Crystal  Space group  Case  Functional  Volume [Å³/atom]  measured
TaW  No. 65  -  PBEsol  16.5  -
RbZnAs  P-6m2  -  r2SCAN  28.4  -
CdCl₂  No. 156  -  LDA  23.3  CdCl2 (R-3m): volume = 24.94 Å³/atom (diffraction)
Hf₂Ta₂C₃N  No. 47  -  HSE06  11.6  -
Ag₄Al  No. 71  at 5 GPa  HSE06  16.4  -
ordered Ga₀.₅Al₀.₅As  No. 25  -  GFN1-xTB (tight binding)  22.8  -
rutile NbO₂  -  at 2.5 GPa  HSE06  11.5  NbO2 (I41/a) at ambient pressure: volume = 11.72 Å³/atom (diffraction)
AgAl  No. 198  -  PBEsol  16.4  AgAl (R-3m): volume = 17.18 Å³/atom (diffraction)
Hf3Se2S3Te  P1  -  rVV10  25.6  -
Zr₄C₃P  No. 221  -  PET-OMAD-S (machine-learned potential)  14.1  -
Sn3GeO8  P-4m2  at 2.5 GPa  rigid-ion Morse (force field)  12.3  -
BaCaMg  No. 107  biaxial ε_∥ = +2%, (110) plane  r2SCAN+D3(BJ)-ATM  42.7  -
Zr₂CoSi₂  No. 12  uniaxially strained by -0.8% along [010]  r2SCAN+rVV10  15.7  -
Li₃PO₄  No. 215  -  SCAN+rVV10  14.9  Li3PO4 (Pnma): volume = 9.83 Å³/atom (diffraction)
Al₃BN₂P₂  No. 115  biaxial ε_∥ = +2.4%, (001) plane  PBEsol  13.1  -
La2AlGe  C2  -  PBEsol  26.8  -